Calculated properties

Formula & Symmetry & System & Functional & Remark & Highest zone-center phonon frequency [cm-1] & lab value \\
\hline
cubic HfAuZnIn & F4̄3m, no. 216 & - & GGA-PBEsol & without LO-TO splitting & 148 & - \\
Mg2GeO4 & P-3m1 & on the lattice of Mg2SiO4 & GGA-PBEsol & without LO-TO splitting & 843 & unstrained Mg2GeO4 (Fd-3m): highest zone-centre phonon = 777 cm⁻¹ (powder, Raman) \\
tetragonal AgGaS₂ & - & uniaxial strain ∥ [001]: -0.75% & N12 & without LO-TO splitting & 359 & unstrained AgGaS2 (I-42d): highest zone-centre phonon = 368.3 cm⁻¹ (E(TO) mode) \\
Rh5Ni & P4/mmm & -1% uniaxial strain along [001] & r²SCAN & without LO-TO splitting & 261 & - \\
rhombohedral Sc₂CF₂ & R3̄m, no. 166 & (0001)-plane biaxial strain: +1.5% & rVV10 & without LO-TO splitting & 632 & - \\
tetragonal Al₄SnSiTe₂ & I4̄, no. 82 & - & LDA & without LO-TO splitting & 432 & - \\
GaAl5P5As & Cm & -1% biaxial strain in the (001) plane & r²SCAN & without LO-TO splitting & 455 & - \\
tetragonal B₂NP & P4̄m2, no. 115 & (110)-plane biaxial strain: +1.5% & GGA-PBEsol & without LO-TO splitting & 953 & - \\
trigonal Cu₂Al₇ & P3̄1m, no. 162 & - & GGA-PBEsol & without LO-TO splitting & 372 & - \\
hexagonal PCl₃ & P6₃, no. 173 & at a pressure of 1 GPa & r2SCAN+D3(BJ) & without LO-TO splitting & 500 & - \\
TiAgCuSn & F-43m & - & optB88-vdW & without LO-TO splitting & 168 & - \\
monoclinic TaTi₂CN₂ & Cm, no. 8 & - & PET-OMat-S (machine-learned potential) & without LO-TO splitting & 632 & - \\